OFR2 run on NiAg3 (space group P4/mmm) finished: computed band gap = 0.00 eV
DFT-PBEsol run on F₂Fe₂OS₂Sr₂ (space group I4/mmm, No. 139) finished: lowest optical phonon at the zone centre (negative if imaginary) = 73.44 cm⁻¹
DFT-r2SCAN run on CuGaSeTe (space group I2₁2₁2₁, No. 24), +2.4% biaxial strain parallel to (100) finished: volume = 25.0 Å³ per atom
DFT-HSE06 run on BaCdCl₂H₂O₂ (space group P3m1, No. 156) (remark: without LO-TO splitting) finished: top optical phonon = 3811 cm⁻¹
PET-MAD-S 1.6 (machine-learned potential) run on PtW₄ (space group R-3m, No. 166) finished: lowest optical phonon at the zone centre (negative if imaginary) = 103.2 cm⁻¹
DFT-r2SCAN run on MnO₆SnSr₂ (space group I4/m, No. 87) finished: net moment = 0.30 μB per atom
PET-OMat-S (machine-learned potential) run on In₆NPSb₄ (space group Pmm2, No. 25) finished: volume = 30.5 Å³ per atom
DFT-PBEsol run on AlCaLa₂ (space group P4/mmm, No. 123) (remark: doubtful: it relaxed to a cell whose proportions differ from the given one's by over 8%) finished: lowest optical phonon at the zone centre (negative if imaginary) = 63.82 cm⁻¹
PET-MAD-S 1.6 (machine-learned potential) run on AuAlS2 (space group R-3m) (remark: without LO-TO splitting) finished: top optical phonon = 482 cm⁻¹
SevenNet-l3i5 (machine-learned potential) run on CaRuRhP2 (space group I-4m2) (remark: without LO-TO splitting) finished: top optical phonon = 349 cm⁻¹
MACE-MPA-0+D3(BJ) (machine-learned potential) run on HfPt₃S₈ (space group P-3m1, No. 164), -3% biaxial strain parallel to (0001) finished: lowest optical phonon at the zone centre (negative if imaginary) = 15.35 cm⁻¹
DFT-r2SCAN run on Ba₂Ga₄InMgZn₂ (space group C222, No. 21), -1% biaxial strain parallel to (001) (remark: without LO-TO splitting) finished: top optical phonon = 246 cm⁻¹
DFT-r2SCAN run on beta-dimagnesium silicide finished: volume = 21.1 Å³ per atom [observed: volume = 21.22 Å³/atom (diffraction)]
modified Tersoff (force field) run on lonsdaleite elemental silicon (remark: without LO-TO splitting) finished: top optical phonon = 614 cm⁻¹ [observed: highest zone-centre phonon = 516 cm⁻¹ (4-layer polytype, powder, Raman at room temperature)]
MACE-MPA-0 (machine-learned potential) run on Mo₂NbPt (space group P4₂/mmc, No. 131) finished: volume = 16.2 Å³ per atom
DFT-PBEsol run on AuTa₄ (space group Fmmm, No. 69) finished: volume = 17.4 Å³ per atom